Calculated properties

Calculations on a sheet of HfSe3 with WC (remark: doubtful: the gap is so narrow that the bands may be crossed or inverted) yield a calculated bandgap energy of 0.14 eV. With PBE+D3(BJ), we obtain for ordered NbS1.25Se0.75 in P3m1, No. 156 (+3% biaxial strain in the (0001) plane) a calculated bandgap energy of 0.00 eV. Calculations on ordered Cd0.5Zn0.5C2N2S2 in I-4, No. 82 (-1.2% uniaxial strain along [001]) with GGA-PBE yield a CBM effective mass of 4.91 mₑ. With r²SCAN, we obtain for Au3Ag4In5 in Cm, No. 8 (-2.25% biaxial strain in the (010) plane, other dimensions held) (remark: doubtful) a strain-induced change in total energy of 12.73 meV per atom. Calculations on ordered In0.75Sc0.25N in P-43m, No. 215 with GGA-PBE yield a softest optical mode frequency at q = 0 (negative if unstable) of 113.0 cm⁻¹. With GFN1-xTB (tight binding), we obtain for GaAs in Fm-3m, No. 225 (on the lattice of InAs) (remark: without LO-TO splitting) a highest Γ-point phonon frequency of 107 cm⁻¹. In the lab, unstrained GaAs (F-43m) shows a highest zone-centre phonon of 269.1 cm⁻¹ (polycrystal, 295 K, micro-Raman). With SevenNet-l3i5+D3(BJ) (machine-learned potential), we obtain for ordered Na0.5Li0.5S in P6_3/mmc, No. 194 (remark: without LO-TO splitting) a highest Γ-point phonon frequency of 483 cm⁻¹. With PET-MAD-S 1.6 (machine-learned potential), we obtain for HfVRe in Imma, No. 74 a bulk modulus of 178 GPa. Calculations on ZrSnSe4 in Imma, No. 74 with MACE-MPA-0 (machine-learned potential) yield a softest optical mode frequency at q = 0 (negative if unstable) of 31.31 cm⁻¹. With GW (G0W0 from PBEsol), we obtain for WZ AlAs (+3% shear strain between [0001] and [11-20]) a calculated minimum direct band gap of 2.472 eV. Experimentally, unstrained AlAs (zincblende, F-43m) has a smallest direct gap of 3.02 eV (300 K, earlier measurement quoted from literature). With r²SCAN, we obtain for LaScAl2O6 in Imm2, No. 44 (+1% uniaxial strain along [001]) a strain-induced change in total energy of 1.036 meV per atom and a uniaxial stress (tension positive) of 3.457 GPa. With PBE+D3(BJ), we obtain for VMo3S8 in P-6m2 (remark: doubtful) a formation energy of -1.01 eV atom⁻¹. With SevenNet-0 (machine-learned potential), we obtain for PtCoNi2Si4 in Pm (remark: doubtful: it relaxed to a cell whose proportions differ from the given one's by over 8%) a Hill shear modulus of 45.43 GPa and a Hill-averaged Young's modulus of 125.2 GPa. With LDA, we obtain for InHgO in P4/mmm a C44 of -6.62 GPa. With GGA-PBEsol, we obtain for InGa4AlP6 in R3, No. 146 (-2% biaxial strain in the (0001) plane) a strain-induced change in total energy of 10.16 meV per atom and an avg. in-plane stress (+ = tension) of -3.971 GPa. With GGA-PBEsol, we obtain for AgGaC in F-43m an average volume per atom of 13.6 A^3/atom.